Calculated properties

HfZr₂NbSe₈ (Pmm2) by SevenNet-l3i5 (machine-learned potential) (remark: without LO-TO splitting) => highest-frequency Γ mode without LO–TO splitting 235 cm^-1
sulphur (S) (P3₂21), +0.75% biaxial strain parallel to (0001) by PBEsol+D3 (remark: without LO-TO splitting) => highest-frequency Γ mode without LO–TO splitting 489 cm^-1 [observed: unstrained S (orthorhombic S8, Fddd): highest zone-centre phonon 470 cm⁻¹ (powder, Raman)]
Na3As-type trisodium antimonide, +1.6% biaxial strain parallel to (0001) by DFT-PBEsol (remark: without LO-TO splitting) => highest-frequency Γ mode without LO–TO splitting 198 cm^-1
Ga4AlAs5 (I-4m2) by PET-MAD-S 1.6 (machine-learned potential) (remark: without LO-TO splitting) => highest-frequency Γ mode without LO–TO splitting 382 cm^-1
rock salt tin(II) selenide (Fm3̄m), uniaxial strain ∥ [001]: -0.75% by DFT (LDA) (remark: without LO-TO splitting) => highest-frequency Γ mode without LO–TO splitting 61 cm^-1
Al2SeS (P-6m2), -1.5% biaxial strain in the (0001) plane by PBE+D3(BJ) (remark: without LO-TO splitting) => highest-frequency Γ mode without LO–TO splitting 493 cm^-1
hcp elemental sodium by PET-OMAD-S (machine-learned potential) (remark: without LO-TO splitting) => highest-frequency Γ mode without LO–TO splitting 135 cm^-1
Au3Cu (Pm-3m), +1.5% biaxial strain in the (001) plane by PET-OMat-S (machine-learned potential) (remark: without LO-TO splitting) => highest-frequency Γ mode without LO–TO splitting 153 cm^-1